Gd2Cu(SeO3)4 (P21/c): theory against experiment

Volume. Calculations give 14.72 Å³/atom with r2SCAN+U and 14.71 Å³/atom with r²SCAN. Measurements give 14.70 Å³/atom (diffraction).